Simulation summary

When Bi (R-3m) is measured, the volume is 35.39 Å³/atom (diffraction).
Task: estimate the r2SCAN+rVV10 result for Bi (space group Im-3m) (no spin).
Answer: V/N 30.6 A^3/atom

Q: What does r²SCAN give for UNb<sub>3</sub> (space group R-3m)?
A: The E<sub>f</sub> is 0.11 eV/atom.